## rubidium mercury zinc fluoride Rb2HgZnF6 (Fm-3m, no. 225)
DD-RSH-CAM results
calculated direct band gap: 6.870 eV

## potassium platinum carbide K2PtC2 (P-3m1, no. 164)
LDA results
calculated direct band gap: 0.942 eV

## sodium strontium lead bromide Na2SrPbBr6 (R3, no. 146)
r2SCAN results
calculated direct band gap: 4.391 eV

## Cs2PbCl3I (I4mm)
PBEsol results
calculated direct band gap: 2.375 eV

## In2Al2NAs3 (P-4m2)
HSE06 results
calculated direct band gap: 0.487 eV

## Bi2Si2O7 (C2/m, no. 12), pressurized to 6 GPa
r2SCAN+D3(BJ)-ATM results
calculated direct band gap: 3.109 eV

## GaBAs2 (R3m, no. 160)
PBEsol results
calculated direct band gap: 0.338 eV

## HgBe2SSe2 (P3m1)
r2SCAN+D3(BJ)+SOC results
calculated direct band gap: 0.842 eV

## potassium lithium zirconium fluoride KLiZrF6 (P312, no. 149)
HSE06 results
calculated direct band gap: 9.455 eV

## Sc3AlN4 (C2/m)
PBEsol results
calculated direct band gap: 1.281 eV

## magnesium gallium aluminum oxide Mg2Ga3AlO8 (R3m, no. 160), biaxially strained by -2.25% in the (0001) plane
M11-L results
calculated direct band gap: 3.927 eV

## hexagonal InGaO3 (P6_3/mmc, no. 194), +0.75% shear deformation between [0001] and [11-20]
HSE06 results
calculated direct band gap: 3.518 eV
experiment: unstrained InGaO3 (β-Ga2O3 type, C2/m): band gap 3.3 eV (approximate)

## SnGe3O4 (P1, no. 1)
HSE06 results
calculated direct band gap: 2.808 eV

## B1 InN
rSCAN results
calculated direct band gap: 1.278 eV
experiment: InN (P63mc): band gap 0.7 eV (approximate)

## molybdenum bromide MoBr6 (P-31m, no. 162), pressurized to 1.5 GPa
r2SCAN results
calculated direct band gap: 0.269 eV

## CaO (Pm-3m)
HSE06 results
calculated direct band gap: 4.842 eV
experiment: CaO (NaCl structure, Fm-3m): smallest direct gap 6.88 eV (2 K, at X)

## Cu2TeF6 (P-31m, no. 162)
DD-RSH-CAM results
calculated direct band gap: 4.833 eV

## K2AcLaTe4 (P2/m)
r2SCAN results
calculated direct band gap: 2.116 eV

## Cs3KRb2Au3Cl3 (Cm)
r2SCAN results
calculated direct band gap: 3.118 eV

## alpha-PtO2 (P6_3mc, no. 186), biaxially strained by -2% in the (0001) plane
LDA results
calculated direct band gap: 1.807 eV

## yttrium thallium telluride YTlTe2 (R-3m, no. 166)
HSE06 results
calculated direct band gap: 1.996 eV

## 2H-WSe2, pressurized to 3 GPa
LDA results
calculated direct band gap: 1.681 eV
experiment: WSe2 (P63/mmc) at ambient pressure: smallest direct gap 1.62 eV (spectroscopic ellipsometry)

## hexagonal Ga2S3, +2% (0001) biaxial strain, out-of-plane dimension fixed
MGGAC results
calculated direct band gap: 2.916 eV
experiment: unstrained Ga2S3 (monoclinic, Cc): band gap 3.05 eV (single crystal, 300 K, thermoreflectance)

## vanadium molybdenum oxide V2MoO8 (Cmm2, no. 35), -1.5% uniaxial deformation along [010]
GW (G0W0@HSE06) results
calculated direct band gap: 3.134 eV

## t-Se, pressurized to 2 GPa
HSE12 results
calculated direct band gap: 1.583 eV
experiment: Se (P3221) at ambient pressure: smallest direct gap 1.95 eV (at an unstated temperature)

## wurtzite ZnO (P63mc), +0.5% uniaxial strain along [1-100]
WC results
calculated direct band gap: 0.690 eV
experiment: unstrained ZnO (P63mc): band gap 3.4 eV (0 K)

## Ga5As2Sb3 (I-4m2, no. 119)
HSE06 results
calculated direct band gap: 0.797 eV

## InGaB2N4 (R3m, no. 160)
HISS results
calculated direct band gap: 2.611 eV

## Au2B2STe2Se (C2, no. 5)
TPSSh results
calculated direct band gap: 1.194 eV

## ferroelectric LiNbO3, +2.4% uniaxial deformation along [0001]
GW (G0W0@HSE06) results
calculated direct band gap: 5.644 eV
experiment: unstrained LiNbO3 (R3c): smallest direct gap 4.12 eV (optical absorption)

## barium titanium oxide BaTiO3 (Amm2, no. 38), +2.25% shear deformation between [100] and [001]
HSE06 results
calculated direct band gap: 4.312 eV
experiment: unstrained BaTiO3 (P4mm): smallest direct gap 3.05 eV (298 K, optical absorption)

## orthorhombic SiS2
r2SCAN+D3(BJ) results
calculated direct band gap: 3.509 eV